{"formula": "BeCsF3", "sg": "Pnma", "xc": "DFT-HSE06", "volume [Å³/atom]": 19.2, "experiment": "volume = 18.54 Å³/atom (diffraction)"}
{"formula": "Gd3CHSe2", "sg": "P6_3/mmc", "xc": "DFT-PBE", "volume [Å³/atom]": 19.4}
{"formula": "PaB4", "sg": "P4/mbm", "xc": "DFT-r2SCAN", "volume [Å³/atom]": 10.1}
{"formula": "Ni2PdBr6", "sg": "C2/m", "xc": "r2SCAN+rVV10", "volume [Å³/atom]": 24.0}
{"formula": "MoVCrO6", "sg": "P4_2nm", "xc": "DFT-r2SCAN", "volume [Å³/atom]": 10.3}
{"formula": "MnRbCs2F6", "sg": "P4/mnc", "xc": "DFT-PBE", "volume [Å³/atom]": 20.7}
{"formula": "Nb3Sb", "sg": "Pm-3n", "xc": "DFT-PBE", "volume [Å³/atom]": 18.6, "experiment": "volume = 18.24 Å³/atom (diffraction)"}
{"formula": "NaRuO2", "sg": "R-3m", "xc": "r2SCAN+rVV10", "volume [Å³/atom]": 10.6, "experiment": "volume = 10.84 Å³/atom (diffraction)"}
{"formula": "Bi2WO6", "sg": "Aea2", "xc": "r2SCAN+rVV10", "volume [Å³/atom]": 13.6, "experiment": "Bi2WO6 (Pca21): volume = 13.55 Å³/atom (diffraction)"}
{"formula": "Rh2Mg2Ba", "sg": "I4/mmm", "xc": "DFT-r2SCAN", "volume [Å³/atom]": 22.0}
{"formula": "PtCeSb", "sg": "P6_3mc", "xc": "DFT-PBE", "volume [Å³/atom]": 24.5}
{"formula": "HgNa2Se2", "sg": "P3m1", "xc": "r2SCAN+rVV10", "volume [Å³/atom]": 24.6}
{"formula": "YbNi2H6", "sg": "P6/mmm", "xc": "DFT-r2SCAN", "volume [Å³/atom]": 7.5}
{"formula": "Mg2Al2Se5", "sg": "P-3m1", "xc": "r2SCAN+rVV10", "volume [Å³/atom]": 23.1}
{"formula": "GaLiSi2N4", "sg": "Cc", "xc": "DFT-HSE06", "volume [Å³/atom]": 9.8}
{"formula": "CuB6S3", "sg": "F4_132", "xc": "r2SCANh", "volume [Å³/atom]": 13.1}